DFT results

compound  symmetry  method  remark  result  expt.
In5P2N2Sb  C2  GAM  -  formation energy from the elements 0.2 eV/atom  -
BiSc  Pm-3m  SCAN  -  formation energy from the elements -0.5 eV/atom  -
In2Bi2AgAu3  Pmmm  HSE06  -  theoretical E_gap 0.0 eV  -
ordered Sb2SSe0.5Te1.5  Imm2  BEEF-vdW  -  volume 30 Å³ per atom  -
Bi2SeO6  Cmce  HSE06  -  theoretical smallest direct gap 1.897 eV; median energy of optical excitations 7.661 eV  -
Ta4CO2N  P4/mmm  PBEsol  -  volume 11 Å³ per atom  -
PtNi2  P-3m1  PBEsol+DMFT  -  largest screened d-shell local moment in the paramagnetic phase 0.425 Bohr magnetons; highest instantaneous on-site magnetic moment of the d electrons 1.054 Bohr magnetons; mass enhancement m*/m 2.366  -
Zn4CsAs3  P4/mmm  MS1  -  formation energy from the elements -0.3 eV/atom  -
MoP2  C2/m  MACE-MPA-0 (machine-learned potential)  without LO-TO splitting  top zone-centre optical mode 332 cm^-1  -
Sn3Pd2RhY2La  Amm2  r2SCAN  -  density of electronic states g(E) within roughly 0.2 eV on either side of the Fermi level 0.464 states/eV per atom  -
CdAl2O4  P21/m  PBEsol  -  formation energy from the elements -2.5 eV/atom  CdAl2O4 (Fd-3m): formation enthalpy = -1917 kJ/mol (298 K, Kubaschewski's thermochemical tables)
BaAu4Bi4  I4/m  PET-OMat-S (machine-learned potential)  without LO-TO splitting  top zone-centre optical mode 131 cm^-1  -